HSE gives CaV2O6 (space group Cmce) a theoretical band gap of 4.49 eV. r²SCAN+rVV10 gives FeTe (space group #12) a volume of 22.3 Å³/atom. As measured, FeTe (P63/mmc) has a volume of 17.67 Å³/atom (diffraction). r²SCAN gives HfZrPt6 (space group #166) a density of 18.47 g/cm³, an energy above competing phases of 8 meV/atom, a cohesive energy of 6.89 eV/atom and a states at Fermi level of 0.13 per eV per atom. r²SCAN+U predicts that NiFe2O4 (space group #12) has a formation energy of -1.57 eV/atom. In experiments on NiFe2O4 (Fd-3m), the formation enthalpy is -1084 kJ/mol (298 K). r²SCAN+rVV10 gives Na6Cd2O2(O2)3 (space group #160) a net magnetic moment of 0.00 μB/atom. r²SCAN+rVV10 predicts that YRu3P4 (space group #2) has a formation energy of -0.77 eV/atom. HSE predicts that KBC2O6 (space group #5) has a theoretical band gap of 7.62 eV. r²SCAN+U gives NiGe2O5 (space group #2) a formation energy of -1.72 eV/atom. r²SCAN predicts that the (131) facet of LaCoGe2 (space group #63) has a surface energy of 1.08 J/m2. r²SCAN+U gives Cs3FeI3Br2F (space group #7) a shear modulus of 4 GPa and a Young's modulus of 11 GPa. r²SCAN+rVV10 predicts that SF4 (space group #113) (spin-paired calculation) has a formation energy of -1.77 eV/atom. r²SCAN predicts that SrZrSi (space group #59) has a formation energy of -0.61 eV/atom.